Task: estimate the r²SCAN+rVV10//rev-vdW-DF2 result for molybdenum hexafluoride [Pnma, No. 62] (remark: not checked against measurements; has imaginary modes).
Answer: formation energy -2.71 eV/atom

Q: What does RPBE//rev-vdW-DF2 give for molybdenum diiodide [Cmce, No. 64] (remark: not checked against measurements)?
A: The formation energy (from solid Mo and I₂ gas) is -0.39 eV/atom.

Experimentally, ZrC (Fm-3m) has a formation enthalpy of -47 kcal/mol, or -1.02 eV/atom (single crystal, 298.15 K).
Q: What does r²SCAN+rVV10 on rescaled r²SCAN geometries give for zirconium carbide [Fm-3m, No. 225]?
A: The formation energy is -1.07 eV/atom.

Task: estimate the optB88-vdW//rev-vdW-DF2 result for titanium diphosphide [Pnma, No. 62] (remark: not checked against measurements).
Answer: formation energy (from solid Ti and black phosphorus) -0.83 eV/atom

Task: estimate the rev-vdW-DF2 result for γ-Rh2Zn11 (remark: not checked against measurements).
Answer: formation energy -0.24 eV/atom

In the lab, TiAl (P4/mmm) shows a formation enthalpy of -72.7 kJ/mol, or -0.377 eV per atom.
Q: What does RPA@PBEsol//rev-vdW-DF2 give for gamma titanium aluminide (remark: not checked against measurements)?
A: The formation energy is -0.42 eV/atom.

Q: What does r²SCAN+rVV10//rev-vdW-DF2 give for Ti7P4 [C2/m, No. 12] (remark: not checked against measurements)?
A: The formation energy (from solid Ti and black phosphorus) is -1.26 eV/atom.

Task: estimate the optB88-vdW//rev-vdW-DF2 result for pyrite-type SiP2 [Pa-3] (remark: not checked against measurements).
Answer: formation energy (from solid Si and black phosphorus) -0.10 eV/atom